{"compound": "quadruple perovskite Mn4Cu3CaO12", "space_group": "Im-3, No. 204", "method": "DFT (LDA)", "remark": "doubtful: it includes the strain energy of another functional's geometry", "formation energy [eV/atom]": -1.8}
{"compound": "Cu7HfEu", "space_group": "C2/m, No. 12", "method": "PBE+U", "magnetic moment [μB/atom]": 0.8}
{"compound": "InGa2YN4", "space_group": "P3m1", "method": "PW91", "electron effective mass [m_e]": 0.14}
{"compound": "YGaN2", "space_group": "Cm, No. 8", "method": "DFT-PBE", "mean distance from the Y site to its 4 nearest neighbours [Å]": 2.277}
{"compound": "Sr2LaNbO6", "space_group": "Amm2", "method": "DFT (LDA)", "electron effective mass [m_e]": 0.51}
{"compound": "chalcopyrite magnesium silicon nitride", "method": "DFT-PBEsol", "lowest optical phonon at the zone centre (negative if imaginary) [cm⁻¹]": 292.0}
{"compound": "PbSi3CGe3", "space_group": "Pmm2, No. 25", "method": "DFT-PBEsol", "longest distance from C to its first shell of neighbours [Å]": 2.032}
{"compound": "SnPbAg", "space_group": "Fmmm, No. 69", "method": "DFT-r2SCAN", "volume [Å³/atom]": 25}
{"compound": "Sc3GaCdZnO8", "space_group": "R3m, No. 160", "method": "MACE-MPA-0 (machine-learned potential)", "volume [Å³/atom]": 12}
{"compound": "NbTaN", "space_group": "P4/nmm, No. 129", "system": "uniaxial [110] strain of +1.6%, laterally clamped", "method": "SevenNet-0 (machine-learned potential)", "energy relative to the unstrained cell [meV/atom]": 3.821, "uniaxial stress, positive in tension [GPa]": 5.635}
{"compound": "Bi2NiSiO6", "space_group": "R3, No. 146", "method": "PBEsol+U", "remark": "doubtful: this method may have relaxed the cell to another structure than the given one", "theoretical band gap [eV]": 2.3}
{"compound": "InBiS", "space_group": "P3m1", "method": "PET-OMAD-S (machine-learned potential)", "remark": "without LO-TO splitting", "highest zone-center phonon [cm-1]": 253}
{"compound": "InBN2", "space_group": "P-4m2", "method": "WC", "hole mass (harmonic mean over directions) [m_e]": 0.292}
{"compound": "α-lithium iodate", "system": "under biaxial strain of +2% in the (0001) plane, other dimensions fixed", "observed": "unstrained LiIO3 (P63): band gap = 4.0 eV (room-temperature experimental gap)", "method": "HSE06@PBE", "theoretical band gap [eV]": 5.2}
{"compound": "YScN2", "space_group": "P4/mmm, No. 123", "method": "WC", "remark": "without LO-TO splitting", "highest zone-center phonon [cm-1]": 528}
{"compound": "BaSrBi6", "space_group": "P4/mmm", "system": "-3% uniaxial strain along [100], other dimensions held", "method": "DFT-PBEsol", "remark": "doubtful", "density of states within about 0.2 eV of the Fermi level [states/eV per atom]": 0.523, "energy relative to the unstrained cell [meV/atom]": 5.517}